Compound; Symmetry; System; lab value; Method; Remark; Result
NiPd; Pmma; at 9 GPa; -; PBEsol+DMFT; -; theoretical band gap 0.0 eV
Ag4 Ba2 Cu1 Ge3; P-4m2; +1.5% biaxial strain in the (001) plane, other dimensions held; -; DFT-PBEsol; -; "R(589 nm) 55.65 %; index of refraction at 589 nm 2.180; optical extinction coefficient at a wavelength of 589 nm 3.090; index of refraction at 193 nm 1.088; optical extinction coefficient at a wavelength of 193 nm 1.768"
Te1 Zn1; P6_422; at 2 GPa; Te1 Zn1 (cubic, F-43m) at ambient pressure: band gap 2.25 eV (300 K); TASK; -; theoretical Eg (direct) 1.725 eV
As2 Br2 Mo1 W1; P3m1; -2% biaxial strain in the (0001) plane; -; rev-vdW-DF2; -; "hole conductivity effective mass (directional harmonic mean) 1.290 m_0; strain energy 10.21 meV per atom; mean in-plane normal stress in the tension-positive convention -4.020 GPa"
Ca1 Se2; C2/c; -; -; PET-OMAD-S (machine-learned potential); -; V/N 25 Å^3/atom
Ni7 Pd1 Si8; Cm; +2% biaxial strain in the (010) plane, other dimensions held; -; DFT-r2SCAN; -; "electronic density of states near the Fermi level (within about 0.4 eV) 0.293 states/eV per atom; strain energy 10.84 meV per atom; mean in-plane normal stress in the tension-positive convention 6.777 GPa"
S1 Zr2; P6_3/mmc; at 7.5 GPa; -; DFT-PBEsol; -; electronic density of states near the Fermi level (within about 0.2 eV) 0.444 states/eV per atom
CaWMnP2; I-4m2; -; -; DFT-r2SCAN; doubtful: it relaxed to a cell whose proportions differ from the given one's by over 8%; net magnetic moment μ 0.6 μ_B/atom
C1 Ge3 Si2; Cm; +1% biaxial strain in the (001) plane; -; DFT-r2SCAN; -; "electronic density of states near the Fermi level (within about 0.2 eV) 0.059 states/eV per atom; strain energy 2.255 meV per atom; mean in-plane normal stress in the tension-positive convention 2.120 GPa"
B2 Fe1 W2; P4/mbm; +0.5% uniaxial strain along [001]; -; DFT-PBEsol; -; net magnetic moment μ 0.3 μ_B/atom
Au1 Cu2 Ga1 Lu4; R-3m; on the lattice of Sc4AuCu2Ga; -; HSEsol; -; electronic density of states near the Fermi level (within about 0.2 eV) 0.499 states/eV per atom
B1 N4 Sc1 Y2; Pmmm; -; -; DFT-r2SCAN; doubtful: the gap is so narrow that the bands may be crossed or inverted; theoretical Eg (direct) 0.055 eV
Ac1 Na1 Pb2 S4; Cmme; -; -; DFT-r2SCAN; -; V/N 27 Å^3/atom
Mg1 Pd2 Zr1; Cmmm; +3% biaxial strain in the (100) plane; -; DFT-r2SCAN; -; "maximum first-shell bond length around zirconium 3.528 angstrom; (100) out-of-plane strain -3.191 %"
C4 Mo2 Nb1 Si1; P3m1; P3m1 order with 40% unlike pairs; -; mBEEF; -; electronic density of states near the Fermi level (within about 0.4 eV) 0.544 states/eV per atom
Ag1 Cu2; Cmcm; -; -; MACE-MPA-0 (machine-learned potential); -; "isotropic shear modulus μ (Hill approximation) 28.18 GPa; VRH-averaged elastic modulus E 77.65 GPa; VRH Poisson's ratio 0.378; longitudinal acoustic velocity (polycrystalline average) 3.951 km/s; polycrystalline transverse sound velocity 1.751 km/s; θD from the mean sound velocity 243.2 K"
Ba1 Zn2; Imma; -; -; r2SCAN+rVV10; -; theoretical band gap 0.0 eV
Cd1 Pb1 Te2; P4/mmm; -; -; optB88-vdW; -; V/N 32 Å^3/atom
Sr4SeTe3; Cmmm; -; -; DFT-r2SCAN; -; bulk elastic modulus 37 GPa
Cu2 Ge1 Hg1 Se1 Te3; Cm; -2.4% biaxial strain in the (001) plane; -; DFT-r2SCAN; -; "unit-cell edge length a 8.403 angstrom; length of lattice vector b 8.421 angstrom; c-axis length 7.335 angstrom; crystallographic density Dx 6.686 g cm⁻³; average nearest-neighbor distance 2.502 angstrom; smallest first-neighbour distance of mercury 2.723 angstrom"
Br2 Yb1; P-3m1; -; Br2 Yb1 (Pnnm): volume 33.46 Å³/atom (diffraction); MACE-MPA-0+D3(BJ) (machine-learned potential); -; V/N 32 Å^3/atom
CoFe3Ni4; P4/mmm; -; -; DFT-PBEsol; -; V/N 11 Å^3/atom
Al4 Ni2 Pt1 Ti1; R3m; -; -; DFT-HSE06; -; ΔEf -0.7 eV per atom
Fe1 Ni5 Pd1; Imm2; -; -; MS-PBEl; -; net magnetic moment μ 1.0 μ_B/atom
C5 Cr1 Nb1 Si3; P3m1; -; -; SevenNet-l3i5 (machine-learned potential); without LO-TO splitting; ω_max(Γ) 856 cm⁻¹
Ru3Ir2Co7; P3m1; -; -; PET-OMat-S (machine-learned potential); -; ΔEf 0.1 eV per atom
Mg2 O4 Sn1; C2/m; -; -; DFT-r2SCAN; -; "E_onset (α = 10 μm⁻¹) 4.632 eV; R(589 nm) 8.988 %; index of refraction at 589 nm 1.856; optical extinction coefficient at a wavelength of 589 nm 0.000; index of refraction at 193 nm 2.034; optical extinction coefficient at a wavelength of 193 nm 0.401"
As3 N5; C2/c; -; -; DFT-PBEsol; -; V/N 15 Å^3/atom
Al8NAs4Sb3; R3m; -; -; PET-OMat-S (machine-learned potential); without LO-TO splitting; ω_max(Γ) 679 cm⁻¹
Ga1 O4 Ta1; Cmmm; -; Ga1 O4 Ta1 (P2/c): band gap 4.61 eV (powder, diffuse reflectance); DD-RSH-CAM; -; theoretical band gap 4.8 eV
Au1 O2 Sb1; R-3m; -; -; SCAN; -; V/N 17 Å^3/atom
Nb2VCr; P4/mmm; on the lattice of Nb2VMo; -; vdW-DF3-opt1; -; "electronic density of states near the Fermi level (within about 0.2 eV) 1.504 states/eV per atom; ⟨vF⟩ 3.777 10⁵ m/s"